First-principles data

Task: estimate the HSE result for Ga4AlN5 in P-4m2.
Answer: calculated electronic band gap 3.3 eV
Experiment gives Al0.2Ga0.8N (alloy, wurtzite, P63mc) a band gap of 3.88 eV (film, 295 K, optical transmission).